Calculated properties

We ran DFT (LDA) on monoclinic CoNi3Si8 (space group C2/m, no. 12) and found that its density of states within about 0.4 eV of the Fermi energy is 0.196 states/eV per atom.
When monoclinic WMoP2As2 (space group Cm, no. 8) (biaxially strained by +2% in the (100) plane) is calculated with PET-OMAD-S (machine-learned potential), the strain energy is 11.64 meV/atom and the mean in-plane stress (negative in compression) is 5.922 GPa.
When trigonal VSi2C2Sn (space group P3m1, no. 156) is calculated with DFT (PBE) (remark: doubtful: it includes the strain energy of another functional's geometry), the heat of formation is 0.2 eV/atom.
When Ag2Li3F5 (space group I4/mmm) (at 4.5 GPa) is calculated with PET-MAD-S 1.6 (machine-learned potential) (remark: doubtful: it relaxed to a cell whose proportions differ from the given one's by over 8%), the V/N is 10 A^3/atom.
When Zn4SeTe3 (space group Pmm2) is calculated with PBEsol+D3(BJ), the calculated minimum direct band gap is 1.107 eV.
When monoclinic ZrTiS2Se2 (space group Pm, no. 6) (biaxially strained by -1.2% in the (100) plane) is calculated with PBE+D3(BJ), the distance from Se to its farthest first-shell neighbor is 2.665 Å and the out-of-plane strain ε⊥ for the (100) orientation is 0.605 %.
We ran DFT (PBEsol) on tetragonal LaLuV2O8 (space group I-4m2, no. 119) and found that its electron effective mass is 1.17 m_e.
We ran rVV10 on hexagonal BN (boron nitride) (space group P6_3/mmc, no. 194) (remark: doubtful) and found that its lattice constant c is 6.690 Å. Measurements on BN (P63/mmc) find a = 2.504, c = 6.66 Å (h-BN, 298 K, X-ray structural analysis).
When cubic gallium mononitride (biaxially strained by +2.4% in the (110) plane) is calculated with DFT (PBE), the V/N is 12 A^3/atom. When unstrained GaN (P63mc) is measured, the volume is 11.52 Å³/atom (diffraction).
We ran GW (G0W0 from PBE) on rhombohedral Al2PSb (space group R3m, no. 160) (2 GPa) and found that its calculated electronic band gap is 1.2 eV.
We ran DFT (LDA) on monoclinic Ge2Bi2Te5 (space group Cm, no. 8) (remark: doubtful: the gap is so narrow that the bands may be crossed or inverted) and found that its calculated electronic band gap is 0.1 eV.
When rhombohedral GaInO3 (space group R3c, no. 161) is calculated with DFT (PBEsol), the lowest zone-center optical phonon frequency (negative if imaginary) is 133.7 cm⁻¹, the mean electronic dielectric constant ε∞ is 4.784 and the n_avg (long-wavelength limit, mean over directions) is 2.187.